{"compound": "Ba2PrNbO6", "space_group": "P21/c", "method": "r2SCANh", "cell volume per atom [Å3/atom]": 16.0, "experiment": "volume 15.77 Å³/atom (diffraction)"}
{"compound": "tetragonal ZrO₂", "space_group": "I4₁/acd", "method": "r2SCAN", "cell volume per atom [Å3/atom]": 11.0, "experiment": "ZrO2 (P21/c): volume 11.74 Å³/atom (diffraction)"}
{"compound": "trigonal NbSi₂CN₃", "space_group": "P3m1", "method": "r2SCAN+rVV10", "cell volume per atom [Å3/atom]": 10.8}
{"compound": "LaIrGe", "space_group": "P63/mmc", "method": "PBE", "cell volume per atom [Å3/atom]": 22.7}
{"compound": "trigonal YbEuPCl", "space_group": "P3̄m1", "method": "r2SCAN", "cell volume per atom [Å3/atom]": 25.7}
{"compound": "Cs2TaO2N", "space_group": "Cmcm", "method": "HSEsol", "cell volume per atom [Å3/atom]": 20.6}
{"compound": "tetragonal MoVTi", "space_group": "I4mm", "method": "PBE", "cell volume per atom [Å3/atom]": 15.3}
{"compound": "Rh6IrB3", "space_group": "P63mc", "method": "r2SCAN", "cell volume per atom [Å3/atom]": 11.6}
{"compound": "rhombohedral YRb₂CsF₆", "space_group": "R3", "method": "r2SCAN", "cell volume per atom [Å3/atom]": 21.8}
{"compound": "tetragonal Sn₂Ni₄Sr", "space_group": "I4/mcm", "method": "r2SCAN+rVV10", "cell volume per atom [Å3/atom]": 16.7}
{"compound": "MnOsF7", "space_group": "P3m1", "method": "r2SCAN+U", "cell volume per atom [Å3/atom]": 16.3}
{"compound": "ZrTc2O6", "space_group": "P-31m", "method": "r2SCAN", "cell volume per atom [Å3/atom]": 11.6}